DFT results

tetragonal Cu2CaGeSi [I4mm]; MACE-MPA-0 (machine-learned potential); atomic volume: 17 Å³ per atom
rhombohedral ordered InP0.6As0.4 [R3m]; LDA; atomic volume: 26 Å³ per atom
Ca2MgO3 [Immm]; PBEsol; atomic volume: 12 Å³ per atom
PbCdSn2Sb4 [I-4]; LDA; atomic volume: 36 Å³ per atom
trigonal Ti2SiMoC4 [P3m1]; PBEsol; atomic volume: 12 Å³ per atom
tetragonal AuAgRh2Hf8 [I4/mmm], -1% biaxial strain in the (110) plane; PBEsol; atomic volume: 19 Å³ per atom
orthorhombic ordered Hf0.5Ti0.5Ir [Imma]; PET-OMat-S (machine-learned potential); atomic volume: 16 Å³ per atom
tetragonal PtBaSi3 [I4mm]; OFR2; atomic volume: 19 Å³ per atom
hexagonal Ga4LaBa [P6/mmm]; rev-vdW-DF2; atomic volume: 26 Å³ per atom
cubic CuPdMgSi [F-43m]; GAM; atomic volume: 14 Å³ per atom
tetragonal Ru2YB2 [I4/mmm]; r2SCAN; atomic volume: 15 Å³ per atom
rock-salt ZnS [Fm-3m]; LDA; atomic volume: 15 Å³ per atom [measured: ZnS (4-layer polytype, P63mc): volume = 19.81 Å³/atom (diffraction)]
rhombohedral InLaTe2 [R3m], -2% uniaxial strain along [11-20]; mBEEF; atomic volume: 38 Å³ per atom
tetragonal VTiSi [P4/nmm], -2% uniaxial strain along [100]; MACE-MPA-0 (machine-learned potential); atomic volume: 14 Å³ per atom
tetragonal Al2GaAs3 [I-4m2]; PBEsol; atomic volume: 23 Å³ per atom
orthorhombic AlRu7 [Fmm2]; r2SCAN; atomic volume: 14 Å³ per atom
rhombohedral Sb2Al2PAs3 [R3m]; LDA; atomic volume: 26 Å³ per atom
ilmenite cadmium metastannate [R-3]; PET-MAD-S 1.6 (machine-learned potential); atomic volume: 13 Å³ per atom
BaCa8As6 [R-3]; r2SCAN; atomic volume: 30 Å³ per atom
La4NiAl3 [Pmm2]; SG4; atomic volume: 26 Å³ per atom
TiRu4Pt [F-43m]; PBEsol; atomic volume: 15 Å³ per atom
cubic RbLiSO4 (lithium rubidium sulfate) [F-43m]; r2SCAN; atomic volume: 16 Å³ per atom [measured: RbLiSO4 (P21/c): volume = 15.06 Å³/atom (diffraction)]
trigonal NbHf2Te6 [P-31m]; vdW-DF-cx; atomic volume: 28 Å³ per atom
Be2SSe [I-42d]; r2SCAN; atomic volume: 16 Å³ per atom
orthorhombic In2SSe2 [Imm2]; PBEsol; atomic volume: 28 Å³ per atom
orthorhombic AlGa2NiIr2Ti3 [Amm2]; r2SCAN+SOC; atomic volume: 15 Å³ per atom
rhombohedral MgSe2 [R-3m], +1.2% biaxial strain in the (0001) plane; SCAN; atomic volume: 25 Å³ per atom
tetragonal WNb2 [I4/mmm]; r2SCAN+SOC; atomic volume: 17 Å³ per atom
trigonal CdLiNaO2 [P3m1], -1.5% biaxial strain in the (11-20) plane; r2SCAN; atomic volume: 12 Å³ per atom
Cd8SeTe7 [P-42m]; N12; atomic volume: 34 Å³ per atom
SrIrCoSi2 [I-4m2]; PBEsol; atomic volume: 17 Å³ per atom
cubic TcRbF6 [Fm-3m], +3% biaxial strain in the (110) plane; BEEF-vdW; atomic volume: 27 Å³ per atom